Calculated properties

Compound & Symmetry & Method & Volume per atom [A^3/atom] & experiment \\
\hline
tetragonal WSi2 & I4/mmm & MACE-MPA-0 (machine-learned potential) & 13.5 & volume 13.48 Å³/atom (diffraction) \\
ZnO & F-43m & r2SCAN & 11.9 & ZnO (P63mc): volume 11.90 Å³/atom (293 K, diffraction) \\
L12 MgAg$_3$ & - & PET-OMat-S (machine-learned potential) & 18.0 & volume 17.34 Å³/atom (diffraction) \\
orthorhombic ordered Zr$_{0.5}$Ti$_{0.5}$S$_2$ & P2$_1$2$_1$2 & SevenNet-l3i5 (machine-learned potential) & 21.0 & - \\
rhombohedral Co12 Fe1 Ir1 & R$\bar{3}$ & PBEsol & 10.8 & - \\
monoclinic ordered Mg$_{0.5}$Zn$_{0.5}$O & Cm & rigid-ion Morse (force field) & 11.8 & - \\
rhombohedral In3 N4 Y1 & R$\bar{3}$m & PET-OMAD-S+D3(BJ) (machine-learned potential) & 12.7 & - \\
orthorhombic ordered Ti$_2$TaMo$_{0.5}$W$_{0.5}$Si$_4$ & Amm2 & PBEsol & 14.7 & - \\
Cs3SnPb2I9 & P-3m1 & r2SCAN & 50.0 & - \\
orthorhombic F4 Fe1 Mg1 & Cmmm & PBEsol & 11.5 & - \\
fcc In & - & TPSS & 26.1 & In (I4/mmm): volume 25.49 Å³/atom (diffraction) \\
Au5CuSn6 & C2/m & PBEsol & 21.9 & - \\